Calculated properties

With MACE-MPA-0 (machine-learned potential), we obtain for In3Al2P2Sb3 in R3m, #160 (remark: without LO-TO splitting) a highest phonon wavenumber at q = 0 (without LO–TO splitting) of 320 cm-1. Calculations on K2TlPBr6 in R-3 with DFT (PBEsol) (remark: without LO-TO splitting) yield a highest phonon wavenumber at q = 0 (without LO–TO splitting) of 239 cm-1. With GFN1-xTB (tight binding), we obtain for In5GaP5As in P3m1, #156 (remark: without LO-TO splitting) a highest phonon wavenumber at q = 0 (without LO–TO splitting) of 362 cm-1. Calculations on Hf4GaP in I422, #97 with SevenNet-0 (machine-learned potential) (remark: without LO-TO splitting) yield a highest phonon wavenumber at q = 0 (without LO–TO splitting) of 287 cm-1. With SevenNet-l3i5 (machine-learned potential), we obtain for CuGaSn2O6 in R3, #146 (remark: without LO-TO splitting) a highest phonon wavenumber at q = 0 (without LO–TO splitting) of 553 cm-1. With HSE06 hybrid DFT, we obtain for TiNbGaAl in Pmmm, #47 (remark: without LO-TO splitting) a highest phonon wavenumber at q = 0 (without LO–TO splitting) of 329 cm-1. Calculations on Ca5Te3SSe in Cm (on the lattice of Sr5Te3SSe) with SevenNet-0 (machine-learned potential) (remark: without LO-TO splitting) yield a highest phonon wavenumber at q = 0 (without LO–TO splitting) of 204 cm-1. Calculations on SrMg2Ti2O7 in Imm2, #44 with rigid-ion Morse (force field) (remark: doubtful; without LO-TO splitting) yield a highest phonon wavenumber at q = 0 (without LO–TO splitting) of 746 cm-1. Calculations on YInS3 in Pnma, #62 with r2SCAN+D3(BJ)-ATM (remark: without LO-TO splitting) yield a highest phonon wavenumber at q = 0 (without LO–TO splitting) of 336 cm-1. With GFN1-xTB (tight binding), we obtain for In5As4Sb in I-4m2 (remark: without LO-TO splitting) a highest phonon wavenumber at q = 0 (without LO–TO splitting) of 233 cm-1. Calculations on BaAgSeF in P4/nmm, #129 with HSE06 hybrid DFT (remark: without LO-TO splitting) yield a highest phonon wavenumber at q = 0 (without LO–TO splitting) of 262 cm-1. Calculations on NiAs-type magnesium selenide (+1.5% biaxial strain in the (0001) plane) with r2SCAN meta-GGA (remark: without LO-TO splitting) yield a highest phonon wavenumber at q = 0 (without LO–TO splitting) of 373 cm-1. Calculations on BCl3 in P63/m (at 1 GPa) with PBEsol+D3 (remark: without LO-TO splitting) yield a highest phonon wavenumber at q = 0 (without LO–TO splitting) of 936 cm-1. With PET-OMat-S (machine-learned potential), we obtain for Y2Ni2Ga in Immm, #71 (+1.5% biaxial strain in the (001) plane, other dimensions held) (remark: without LO-TO splitting) a highest phonon wavenumber at q = 0 (without LO–TO splitting) of 182 cm-1. With DFT (PBEsol), we obtain for AgAuI2 in C2/m, #12 (remark: without LO-TO splitting) a highest phonon wavenumber at q = 0 (without LO–TO splitting) of 203 cm-1. With DFT (PBEsol), we obtain for SrPb5Te6 in C2/m, #12 (remark: without LO-TO splitting) a highest phonon wavenumber at q = 0 (without LO–TO splitting) of 125 cm-1. Calculations on Lu2HfO5 in C2/c, #15 with SevenNet-l3i5 (machine-learned potential) (remark: without LO-TO splitting) yield a highest phonon wavenumber at q = 0 (without LO–TO splitting) of 690 cm-1. Calculations on CaLaNi2Si4 in Amm2, #38 with HSE06 hybrid DFT (remark: without LO-TO splitting) yield a highest phonon wavenumber at q = 0 (without LO–TO splitting) of 393 cm-1. In the lab, SiP (Cmc21) at ambient pressure shows a highest zone-centre phonon of 554 cm⁻¹ (polarised Raman). With rev-vdW-DF2, we obtain for silicon phosphide in R-3m, #166 (at 3 GPa) (remark: without LO-TO splitting) a highest phonon wavenumber at q = 0 (without LO–TO splitting) of 554 cm-1. With BEEF-vdW, we obtain for ScPtCuIn in F-43m (on the lattice of ScPtPdIn) (remark: without LO-TO splitting) a highest phonon wavenumber at q = 0 (without LO–TO splitting) of 197 cm-1. Calculations on RbNaCdO2 in C2/m with HSE06 hybrid DFT (remark: without LO-TO splitting) yield a highest phonon wavenumber at q = 0 (without LO–TO splitting) of 474 cm-1. Calculations on SrNi2Si2 in I4/mmm, #139 with PET-OMat-S (machine-learned potential) (remark: without LO-TO splitting) yield a highest phonon wavenumber at q = 0 (without LO–TO splitting) of 334 cm-1. Calculations on Co2Al2Si in P-3m1 (+1% uniaxial strain along [0001]) with DFT (PBEsol) (remark: without LO-TO splitting) yield a highest phonon wavenumber at q = 0 (without LO–TO splitting) of 389 cm-1. With r2SCAN meta-GGA, we obtain for AgAl2O3Br in Cm, #8 (on the lattice of AgAl2O3I) (remark: without LO-TO splitting) a highest phonon wavenumber at q = 0 (without LO–TO splitting) of 873 cm-1. Calculations on Li3Ga in Fm-3m, #225 (at 3 GPa) with HSE06 hybrid DFT (remark: without LO-TO splitting) yield a highest phonon wavenumber at q = 0 (without LO–TO splitting) of 422 cm-1. Calculations on Sc2InAlN4 in R-3m with PET-MAD-S 1.6 (machine-learned potential) (remark: without LO-TO splitting) yield a highest phonon wavenumber at q = 0 (without LO–TO splitting) of 721 cm-1. Calculations on Nb2Mo3 in R-3m, #166 with r2SCAN meta-GGA (remark: without LO-TO splitting) yield a highest phonon wavenumber at q = 0 (without LO–TO splitting) of 245 cm-1. With r2SCAN meta-GGA, we obtain for Cu2HgTiSSe3 in Cm, #8 (remark: without LO-TO splitting) a highest phonon wavenumber at q = 0 (without LO–TO splitting) of 392 cm-1. Calculations on Ca3TaO4 in P2/c, #13 with r2SCAN meta-GGA (remark: without LO-TO splitting) yield a highest phonon wavenumber at q = 0 (without LO–TO splitting) of 481 cm-1. Calculations on Al2NP in P3m1, #156 (+1% biaxial strain in the (0001) plane) with r2SCAN meta-GGA (remark: without LO-TO splitting) yield a highest phonon wavenumber at q = 0 (without LO–TO splitting) of 753 cm-1. Calculations on K2CuI in Cmcm, #63 with PET-MAD-S 1.6 (machine-learned potential) (remark: without LO-TO splitting) yield a highest phonon wavenumber at q = 0 (without LO–TO splitting) of 226 cm-1. Calculations on ZrGa2 in P6/mmm, #191 (+1.5% shear strain between [0001] and [11-20]) with r2SCAN meta-GGA (remark: without LO-TO splitting) yield a highest phonon wavenumber at q = 0 (without LO–TO splitting) of 298 cm-1.